## rutile IrO$_{2}$, uniaxial strain ∥ [001]: +1%
r²SCAN results
lowest optical phonon at the zone centre (negative if imaginary): 180.1 cm⁻¹

## orthorhombic ScY$_{2}$AlN$_{4}$ (space group Cmmm, orthorhombic)
PET-OMAD-S (machine-learned potential) results
lowest optical phonon at the zone centre (negative if imaginary): -211.7 cm⁻¹

## hexagonal ScTaBO (space group P-6m2, hexagonal)
MACE-MPA-0 (machine-learned potential) results
lowest optical phonon at the zone centre (negative if imaginary): 81.87 cm⁻¹

## monoclinic Cu$_{3}$In$_{2}$AlO$_{6}$ (space group C2/m, monoclinic)
SevenNet-0 (machine-learned potential) results
lowest optical phonon at the zone centre (negative if imaginary): 69.23 cm⁻¹

## HfZrTi2O8 (space group Pmm2), +1.2% uniaxial strain along [001]
MACE-MPA-0+D3(BJ) (machine-learned potential) results
lowest optical phonon at the zone centre (negative if imaginary): -127.2 cm⁻¹

## tetragonal ZrO$_{2}$
PET-OMat-S (machine-learned potential) results
lowest optical phonon at the zone centre (negative if imaginary): 92.07 cm⁻¹

## Fe3Co2Pt (space group P-3m1)
EAM (force field) results
lowest optical phonon at the zone centre (negative if imaginary): 120.9 cm⁻¹

## cubic SrZrO$_{3}$ (space group Pm-3m, cubic)
PBE results
lowest optical phonon at the zone centre (negative if imaginary): -68.86 cm⁻¹
mean electronic relative permittivity: 4.587
long-wavelength refractive index (mean over directions): 2.142
birefringence (extraordinary less ordinary index): 0.000

## tetragonal InLiO (space group P4/mmm, tetragonal)
LDA results
lowest optical phonon at the zone centre (negative if imaginary): 80.53 cm⁻¹

## tetragonal ScInN$_{2}$ (space group P4/mmm, tetragonal), uniaxial strain ∥ [110]: +2.4%
PBE results
remark: doubtful
lowest optical phonon at the zone centre (negative if imaginary): 87.52 cm⁻¹

## HfS$_{2}$, two-dimensional crystal
r2SCAN+rVV10 results
lowest optical phonon at the zone centre (negative if imaginary): 157.3 cm⁻¹

## low cristobalite (SiO$_{2}$), at 12 GPa
PBEsol results
lowest optical phonon at the zone centre (negative if imaginary): 88.44 cm⁻¹
mean electronic relative permittivity: 2.805
experimental value: SiO2 (P41212) at ambient pressure: electronic permittivity 2.2 (along c)

## diamond (C), biaxially strained by +1% in the (001) plane, cell otherwise fixed
PBE results
lowest optical phonon at the zone centre (negative if imaginary): 1263 cm⁻¹
mean electronic relative permittivity: 5.891
long-wavelength refractive index (mean over directions): 2.427
birefringence (extraordinary less ordinary index): -0.023
experimental value: unstrained C (diamond, Fd-3m): electronic permittivity 5.7, refractive index 2.4195 (at 589 nm); unstrained C (graphite, P63/mmc): size of the birefringence 0.5 (single crystal)

## orthorhombic K$_{5}$RbS$_{6}$ (space group Amm2, orthorhombic), (100) in-plane biaxial strain of -3%
PBE results
lowest optical phonon at the zone centre (negative if imaginary): 71.06 cm⁻¹
mean electronic relative permittivity: 3.091

## cubic Laves phase YAl$_{2}$
PBE results
lowest optical phonon at the zone centre (negative if imaginary): 156.5 cm⁻¹

## monoclinic HfTiO$_{4}$ (space group P2$_{1}$/m, monoclinic)
PBE results
lowest optical phonon at the zone centre (negative if imaginary): 53.06 cm⁻¹
mean electronic relative permittivity: 5.209
long-wavelength refractive index (mean over directions): 2.282
experimental value: HfTiO4 (orthorhombic, Pbcn): refractive index 2.08 (film, at 550 nm, as deposited, XPS Hf:Ti 0.48:0.52)

## ZnCdO2 (space group P4/mmm), +3.6% biaxial strain in the (100) plane
LDA results
lowest optical phonon at the zone centre (negative if imaginary): -150.2 cm⁻¹

## orthorhombic Nb$_{2}$O$_{5}$ (space group Pmmn, orthorhombic)
r2SCAN+rVV10 results
lowest optical phonon at the zone centre (negative if imaginary): 37.46 cm⁻¹

## WS3 (space group Pm-3m), -2.4% biaxial strain in the (111) plane
PBEsol results
remark: doubtful
lowest optical phonon at the zone centre (negative if imaginary): 56.94 cm⁻¹

## gamma-P$_{3}$N$_{5}$
PBEsol results
lowest optical phonon at the zone centre (negative if imaginary): 250.0 cm⁻¹
mean electronic relative permittivity: 5.318
long-wavelength refractive index (mean over directions): 2.306

## WS2, sheet, +1% uniaxial strain in its plane, at right angles to a shortest lattice vector
PBEsol results
lowest optical phonon at the zone centre (negative if imaginary): 293.4 cm⁻¹

## tetragonal NaBa$_{4}$Sb$_{3}$O (space group I4/mcm, tetragonal)
PBEsol results
lowest optical phonon at the zone centre (negative if imaginary): 49.05 cm⁻¹

## 2H-WSe$_{2}$, (0001) in-plane biaxial strain of +3.6%
LDA results
lowest optical phonon at the zone centre (negative if imaginary): 23.43 cm⁻¹

## rhombohedral TiSiC$_{2}$ (space group R3m, rhombohedral), uniaxial strain ∥ [0001]: -2%
PBE results
lowest optical phonon at the zone centre (negative if imaginary): 173.4 cm⁻¹